Crystal	Space group	Method	Remark	Result	observed
Na2Ni3RuO8	C2/m	r2SCAN+U	the magnetic order is undecided	largest local moment 1.41 Bohr magnetons; spontaneous magnetization 0.38 T; modulus of the electron spin polarization P(E_F) 66 %; magnetic energy difference ΔE = E_other − E_FM (lowest-energy other order) 1 meV per magnetic atom	-
La2MgZn2	P4/mbm	r²SCAN	-	largest local moment 0.17 Bohr magnetons; spontaneous magnetization 0.11 T; modulus of the electron spin polarization P(E_F) 24 %; magnetic energy difference ΔE = E_other − E_FM (lowest-energy other order) 13 meV per magnetic atom	-
Ti3O4	Cmcm	r²SCAN	-	largest local moment 0.54 Bohr magnetons; spontaneous magnetization 0.00 T; modulus of the electron spin polarization P(E_F) 0.0 %; magnetic energy difference ΔE = E_other − E_FM (lowest-energy other order) -6 meV per magnetic atom	-
triclinic CuWO4	-	r2SCAN+rVV10	-	largest local moment 0.68 Bohr magnetons; spontaneous magnetization 0.00 T; magnetic energy difference ΔE = E_other − E_FM (lowest-energy other order) -15 meV per magnetic atom	ordered moment 0.67 μB (triclinic cuproscheelite, for Cu)
CeRu2B2	I4/mmm	r²SCAN	-	largest local moment 0.88 Bohr magnetons; spontaneous magnetization 0.14 T; modulus of the electron spin polarization P(E_F) 18 %; magnetic energy difference ΔE = E_other − E_FM (lowest-energy other order) 39 meV per magnetic atom	-
LiAgMnS2	Fdd2	BEEF-vdW	-	largest local moment 4.01 Bohr magnetons; spontaneous magnetization 0.00 T; magnetic energy difference ΔE = E_other − E_FM (lowest-energy other order) -142 meV per magnetic atom	-
BaSrCoWO6	F-43m	r2SCAN+U	-	largest local moment 2.63 Bohr magnetons; spontaneous magnetization 0.00 T; magnetic energy difference ΔE = E_other − E_FM (lowest-energy other order) -9 meV per magnetic atom	-
LiCu(BF4)F2	Ama2	r²SCAN	the magnetic order is undecided	largest local moment 0.75 Bohr magnetons; spontaneous magnetization 0.09 T; magnetic energy difference ΔE = E_other − E_FM (lowest-energy other order) 0.0 meV per magnetic atom	-
MnCoPt	P4/nmm	r²SCAN	the magnetic order is undecided	largest local moment 3.74 Bohr magnetons; spontaneous magnetization 0.00 T; modulus of the electron spin polarization P(E_F) 0.0 %; magnetic energy difference ΔE = E_other − E_FM (lowest-energy other order) -0.7 meV per magnetic atom	-
Li4NiRh3O8	R-3m	r²SCAN	the magnetic order is undecided	largest local moment 1.62 Bohr magnetons; spontaneous magnetization 0.00 T; modulus of the electron spin polarization P(E_F) 0.0 %; magnetic energy difference ΔE = E_other − E_FM (lowest-energy other order) -3 meV per magnetic atom	-
LiFe6PdN2	Immm	r²SCAN	-	largest local moment 3.05 Bohr magnetons; spontaneous magnetization 1.76 T; modulus of the electron spin polarization P(E_F) 39 %; magnetic energy difference ΔE = E_other − E_FM (lowest-energy other order) 88.8 meV per magnetic atom	-
NiVOF5	Pc	r2SCAN+U+rVV10	-	largest local moment 1.73 Bohr magnetons; spontaneous magnetization 0.00 T; magnetic energy difference ΔE = E_other − E_FM (lowest-energy other order) -11 meV per magnetic atom	-
FeCoIrAl	P4/nmm	r²SCAN	-	largest local moment 3.21 Bohr magnetons; spontaneous magnetization 1.16 T; modulus of the electron spin polarization P(E_F) 100 %; magnetic energy difference ΔE = E_other − E_FM (lowest-energy other order) 69 meV per magnetic atom	-
YOs2O6	P21/m	r²SCAN	-	largest local moment 0.39 Bohr magnetons; spontaneous magnetization 0.00 T; modulus of the electron spin polarization P(E_F) 0.0 %; magnetic energy difference ΔE = E_other − E_FM (lowest-energy other order) -8 meV per magnetic atom	-
SrOs2O6	Amm2	r²SCAN	-	largest local moment 0.96 Bohr magnetons; spontaneous magnetization 0.00 T; magnetic energy difference ΔE = E_other − E_FM (lowest-energy other order) -158.7 meV per magnetic atom	-
GaMo4Te4Se4	F-43m	GGA-PBE	-	largest local moment 0.17 Bohr magnetons; spontaneous magnetization 0.04 T; modulus of the electron spin polarization P(E_F) 84 %; magnetic energy difference ΔE = E_other − E_FM (lowest-energy other order) 5 meV per magnetic atom	-
LaGdSb	I4/mmm	r²SCAN	-	largest local moment 7.68 Bohr magnetons; spontaneous magnetization 1.10 T; modulus of the electron spin polarization P(E_F) 1 %; magnetic energy difference ΔE = E_other − E_FM (lowest-energy other order) 49 meV per magnetic atom	-
Cs2AgZrF8	P4/m	r²SCAN	-	largest local moment 0.53 Bohr magnetons; spontaneous magnetization 0.00 T; magnetic energy difference ΔE = E_other − E_FM (lowest-energy other order) -9 meV per magnetic atom	-
ScFeCo	P4122	GGA-PBE	-	largest local moment 2.16 Bohr magnetons; spontaneous magnetization 0.78 T; modulus of the electron spin polarization P(E_F) 52 %; magnetic energy difference ΔE = E_other − E_FM (lowest-energy other order) 85 meV per magnetic atom	-
K2NiPdF6	P4/mbm	r2SCAN+U	-	largest local moment 1.72 Bohr magnetons; spontaneous magnetization 0.00 T	-
NaCoZr2F11	C2/m	r2SCAN+U	the magnetic order is undecided	largest local moment 2.66 Bohr magnetons; spontaneous magnetization 0.00 T; magnetic energy difference ΔE = E_other − E_FM (lowest-energy other order) 0.0 meV per magnetic atom	-
Li4Ni3Fe4O11	Imm2	r2SCAN+U	-	largest local moment 3.92 Bohr magnetons; spontaneous magnetization 0.00 T; magnetic energy difference ΔE = E_other − E_FM (lowest-energy other order) -164 meV per magnetic atom	-
LiAg2F6	C2/c	r²SCAN	-	largest local moment 0.49 Bohr magnetons; spontaneous magnetization 0.00 T; magnetic energy difference ΔE = E_other − E_FM (lowest-energy other order) -11 meV per magnetic atom	-
UIrGe	P-62m	r²SCAN	the magnetic order is undecided	largest local moment 1.98 Bohr magnetons; spontaneous magnetization 0.00 T; modulus of the electron spin polarization P(E_F) 0.0 %; magnetic energy difference ΔE = E_other − E_FM (lowest-energy other order) -1.2 meV per magnetic atom	UIrGe (TiNiSi type, Pnma): ordered moment 0.36 μB (single crystal, for U, 1.8 K, neutron diffraction)